Computed values

Calculations on the (101) surface of In2AlTe4 in I-42m (17.0 Å film) with HSE yield a density of states within about 0.2 eV of the Fermi energy of 0.251 states/eV per atom.

Calculations on Si incorporated on the Ni sublattice (Si(Ni)) in nickel(II) oxide (NiO) in R3̄m (substituted fraction x = 1/14) with SOGGA (remark: doubtful: the moment doesn't fit the electron count, so bands are partly filled on this k-mesh) yield a calculated largest gap near EF of 0.539 eV and a calculated energy gap between occupied and unoccupied states of 0.000 eV. In experiments on undoped NiO (R-3m), the band gap is 4.0 eV (powder, O K-edge x-ray emission and absorption).

With r2SCAN+D3(BJ)-ATM, we obtain for Nb2W2S5Te3 in P3m1 a density of states within about 0.4 eV of the Fermi energy of 0.451 states/eV per atom.

Calculations on Ca2 Cu3 Ga1 (101̄0) in P6₃/mmc (4.6 Å slab) with r²SCAN yield a surface energy per unit area of 0.80 J/m2.

Calculations on the (11-20) surface of SrMgAuAg in R3m (14.0 Å film) with r2SCAN+SOC yield a density of states within about 0.2 eV of the Fermi energy of 0.450 states/eV per atom.

Calculations on the (010) surface of Ni3CuSn3 in Cm (10.1 Å film) with GGA-PBEsol yield a density of states within about 0.2 eV of the Fermi energy of 0.687 states/eV per atom.

With GGA-PBEsol, we obtain for In3 Ru1 (100) in Pnma (3.6 Å slab) a work function of 3.51 eV.

Calculations on a neutral Zn-on-Te antisite (Zn(Te)) (site 5 of 6) in Cd4 Hg1 Te6 Zn1 in Cm (36-atom supercell, referenced to the pure elements) with BLYP (remark: doubtful: it includes the strain energy of another functional's geometry) yield an E_f of 1.73 eV.

With GGA-PBEsol, we obtain for a neutral Rb self-interstitial (Rbᵢ) in O4 Pt1 Rb3 in I4/mmm (32-atom supercell, referenced to the pure elements) an E_f of 0.29 eV.

With r²SCAN, we obtain for Ga1 Ni4 Pt4 in I4/mmm a calculated band gap of 0.00 eV.

With GGA-PBEsol, we obtain for Pd1 Sr1 Te1 (112̄0) in P6̄m2 (4.6 Å slab) a surface energy per unit area of 0.72 J/m2.

With DFT-LDA, we obtain for Al1 Au4 Y5 (110) in P4/mmm (5.0 Å slab) a work function of 2.95 eV.

Calculations on Ca1 S2 Sn1 (001) in P4/nmm (11.4 Å slab) with r²SCAN yield an E_vac − E_VBM of 4.33 eV.

With HSE06+D3, we obtain for a 2D sheet of Au1 H1 S1 in Aem2 (number of layers: 1) a cleavage energy of 0.33 J/m2.

With PET-OMat-S (machine-learned potential), we obtain for the (100) surface of SrIr2Si2 in I4/mmm (4.1 Å film) a surface energy per unit area of 1.50 J/m2.

With DSH, we obtain for cubic cadmium peroxide a calculated largest gap near EF of 4.158 eV and a calculated energy gap between occupied and unoccupied states of 4.158 eV.